Calculated properties

vdW-DF-cx run on tetragonal Al₄AsPN₂ (space group P4̄2m) finished: volume = 15.6 Å³/atom
DFT (PBE) run on orthorhombic ordered AlAs₀.₂₅P₀.₂₅Sb₀.₅ (space group Pmm2), Pm ordering, 62% unlike pairs finished: configurational energy relative to the ordered Pm structure containing 46% unlike pairs = 17.75 meV/atom
DFT (PBEsol) run on monoclinic ordered AlAs₀.₈₇₅Sb₀.₁₂₅ (space group Pm) finished: incompressibility = 69 GPa
MACE-MPA-0 (machine-learned potential) run on WC-type MoP (remark: without LO-TO splitting) finished: highest-frequency Γ mode without LO–TO splitting = 229 cm⁻¹ [measured: highest zone-centre phonon 409 cm⁻¹ (single crystal, Raman at room temperature)]
DFT (PBE) run on orthorhombic ordered Sc₀.₂₅In₀.₅Ga₀.₂₅N (space group Cmmm), biaxial ε_∥ = -1.2%, (001) plane finished: a = 6.382 angstrom, cell length b = 12.78 angstrom, lattice constant c = 4.653 angstrom, mass density = 7.009 g/cm^3, ⟨d_NN⟩ = 2.215 angstrom, minimum first-shell distance around In = 2.252 angstrom
DFT (PBE) run on orthorhombic Ga₂Al₂PN₃ (space group Pmm2) finished: volume = 13.2 Å³/atom
r2SCAN meta-GGA run on IrNi3GeSi3 (space group Pm) finished: mean bond length between the Ir site and its 10 nearest neighbours = 2.580 angstrom
r2SCAN meta-GGA run on zinc-blende GaSb, +3% uniaxial strain parallel to [111] (remark: without LO-TO splitting) finished: highest-frequency Γ mode without LO–TO splitting = 222 cm⁻¹ [measured: GaSb (F-43m): highest zone-centre phonon 226 cm⁻¹ (by Raman scattering, on a bulk sample)]
MACE-MPA-0 (machine-learned potential) run on hexagonal BaCu (space group P6₃/mmc) finished: volume = 37.0 Å³/atom
DFT (PBEsol) run on CsCl-type RuSi (space group Pm-3m), +2.4% shear strain between [001] and [110] (remark: doubtful) finished: density of electronic states g(E) within roughly 0.2 eV on either side of the Fermi level = 0.118 states/eV per atom
revPBE run on trigonal GeSi₂ (space group P3m1), biaxial ε_∥ = -2.4%, (112̄0) plane finished: volume = 21.0 Å³/atom
GFN1-xTB (tight binding) run on orthorhombic Al₃P₂As (space group Pmm2) finished: lowest zone-centre optic mode frequency (negative when imaginary) = 63.33 cm⁻¹
PET-OMat-S (machine-learned potential) run on monoclinic ordered Sc₀.₅In₀.₁₂₅Al₀.₃₇₅N (space group C2/m), +0.5% uniaxial strain parallel to [100] finished: strain-induced change in total energy = 0.204 meV/atom, uniaxial normal stress (compression negative) = 1.224 GPa
DFT (PBEsol) run on hexagonal HfMoN₂ (space group P6̄m2), biaxial ε_∥ = -3%, (0001) plane finished: volume = 11.8 Å³/atom
DFT (PBE) run on Cu6SbAsS8 (space group Pm), -1.2% biaxial strain in the (100) plane finished: volume = 19.0 Å³/atom
Tersoff (force field) run on tetragonal ordered Ge₀.₁Si₀.₉ (space group I4̄) finished: polycrystalline shear modulus in the Voigt-Reuss-Hill approximation = 52.71 GPa, polycrystalline Young's modulus (Hill) = 133.5 GPa, C11 = 154.6 GPa, C12 = 59.73 GPa, C13 = 71.92 GPa, C33 = 142.3 GPa
MACE-MPA-0 (machine-learned potential) run on ZrW5N6 (space group C2/m) finished: polycrystalline shear modulus in the Voigt-Reuss-Hill approximation = 89.80 GPa, polycrystalline Young's modulus (Hill) = 247.5 GPa, polycrystalline Poisson's ratio ν (Hill average) = 0.378, speed of sound (longitudinal, polycrystalline) = 5.761 km/s, v_t (polycrystal) = 2.553 km/s, Θ_D (elastic) = 385.8 K
SevenNet-l3i5 (machine-learned potential) run on hcp Au (space group P63/mmc), +0.5% biaxial strain in the (11-20) plane finished: strain-induced change in total energy = 0.261 meV/atom, mean biaxial stress (tension positive) = 0.473 GPa
DFT-LDA run on trigonal ordered Na₀.₇₅Li₀.₂₅S (space group P3̄m1), biaxial ε_∥ = +2.4%, (0001) plane finished: effective mass of electrons = 0.83 m_0
SCAN run on Ni2In-type Co₂Ge finished: density of electronic states g(E) within roughly 0.2 eV on either side of the Fermi level = 0.841 states/eV per atom
DFT (PBE) run on tetragonal TaVRu₂ (space group P4/mmm) finished: volume = 14.8 Å³/atom
DFT (PBEsol) run on orthorhombic TiSe (space group Pnma) finished: volume = 16.9 Å³/atom [measured: volume 17.56 Å³/atom (diffraction)]
DFT (PBEsol) run on TaMo5N6 (space group C2/m), at 6 GPa finished: largest Ta–ligand distance in the first coordination shell = 2.166 angstrom, relative change in volume ΔV/V_0 = -1.548 %
MACE-MPA-0 (machine-learned potential) run on Cs5Cl3Br2 (space group Cmmm), +1% uniaxial strain along [010] finished: strain-induced change in total energy = 0.155 meV/atom, uniaxial normal stress (compression negative) = 0.125 GPa
DFT (PBEsol) run on monoclinic ordered Sn₀.₀₆₂₅Si₀.₄₃₇₅Ge₀.₅ (space group Pm), biaxial ε_∥ = +2%, (100) plane finished: strain-induced change in total energy = 8.084 meV/atom, mean biaxial stress (tension positive) = 2.943 GPa
PBE+U run on trigonal Mn₂Fe₂Nb₂O₉ (space group P3̄c1) finished: E_f = -2.27 eV atom⁻¹
SevenNet-l3i5 (machine-learned potential) run on orthorhombic W₂MoO₉ (space group Cmmm) finished: lowest zone-centre optic mode frequency (negative when imaginary) = -248.5 cm⁻¹
DFT (PBE) run on rock-salt HfC (space group Fm3̄m) finished: mass density = 12.61 g/cm^3, ⟨d_NN⟩ = 2.323 angstrom, a = 4.647 angstrom, mean bond length between the Hf site and its 6 nearest neighbours = 2.323 angstrom [measured: density 12.6 g/cm³ (298 K), a = 4.64 Å]
RPBE run on orthorhombic ordered Sn₀.₁Si₀.₄Ge₀.₅ (space group Imm2) finished: orientationally averaged effective hole mass (harmonic average) = 0.110 m_0
DFT (PBE) run on tetragonal ordered ZrSn₀.₅Si₀.₅O₄ (space group I4̄m2), biaxial ε_∥ = +1%, (001) plane finished: orientationally averaged effective hole mass (harmonic average) = 3.760 m_0, strain-induced change in total energy = 2.034 meV/atom, mean biaxial stress (tension positive) = 2.875 GPa
PET-MAD-S 1.6+D3(BJ) (machine-learned potential) run on AsPN2Cl4 (space group Cm), +4.5% uniaxial strain along [010] finished: strain-induced change in total energy = 1.437 meV/atom, uniaxial normal stress (compression negative) = 0.431 GPa
DFT (PBE) run on monoclinic AgGaB₄C₄ (space group P2/m) finished: mass density = 4.214 g/cm^3, ⟨d_NN⟩ = 1.688 angstrom, a = 4.729 angstrom, cell length b = 2.778 angstrom, lattice constant c = 8.212 angstrom, β (conventional cell) = 100.8 °